Formula	Symmetry	System	Theory	Remark	Volume [Å³/atom]	experimental value
Mg2ScPd3	P4/mmm	-1.5% uniaxial strain along [110]	AM05	-	16.2	-
Ge2 Mo1 Si4 Ti2	C222	-	HSEsol	-	13.9	-
titanium arsenide (Ti2As)	P-62m	-	DFT-r2SCAN	-	16.0	-
CaLaPS	R3m	-	DFT-HSE06	-	25.8	-
YNi4Sn	Cmmm	-	DFT-HSE06	-	15.0	-
calcium zinc silicide (CaZn4Si3)	P4/mmm	-	optB88-vdW	-	17.9	-
RhMn intermetallic	R-3m	-	DFT-HSE06	not the ground state; doubtful	11.9	RhMn (Pm-3m): volume 14.20 Å³/atom (diffraction)
cesium iridium sulfide (CsIrS2)	P63/mmc	-	SOGGA11	-	22.5	-
ordered AuHgScTe0.5S2.5	P1	-	DFT-PBEsol	-	24.5	-
3R-WSe2	R3m	+0.5% biaxial strain in the (0001) plane	HSE06+D3(BJ)	-	19.0	unstrained WSe2 (P63/mmc): volume 20.15 Å³/atom (diffraction)
TiTaAlC	P63mc	-	BEEF-vdW	-	14.1	-
cubic double perovskite Sr2AlTaO6	-	-	DFT-r2SCAN	-	11.8	-
Pd3In intermetallic	R-3m	-	DFT (LDA)	-	15.3	-
TiMo2Al9 intermetallic	Fmmm	-	EAM (force field)	doubtful: it relaxed to a cell whose proportions differ from the given one's by over 8%	17.0	-
barium lanthanum nitride (BaLaN4)	C2	-	r2SCAN+SOC	-	16.3	-
As1 Ba2 O6 Sc1	Fm-3m	-	DFT-PBEsol	-	12.8	-
magnesium carbide (MgC2)	P42/mnm	under biaxial strain of +0.5% in the (001) plane	DFT (LDA)	-	12.2	-
TaPd intermetallic	P4/nmm	under biaxial strain of -3% in the (001) plane	DFT-HSE06	-	16.0	-
Zn2Ga2Sn	P-3m1	-	PET-OMat-S (machine-learned potential)	-	20.9	-
strontium calcium gold antimonide (SrCaAuSb)	I-4m2	-	WC	-	27.4	-
Y2AuAg intermetallic	Amm2	-	DFT-r2SCAN	-	24.2	-
InBiO4	Cmmm	-0.75% biaxial strain in the (001) plane	DFT-HSE06	-	13.1	-
C1 Ge3 Sn4	Amm2	-	DFT-PBEsol	-	25.3	-
Ge1 Mg1 P2	I-42d	under biaxial strain of -2% in the (100) plane	DFT-PBEsol	-	21.5	-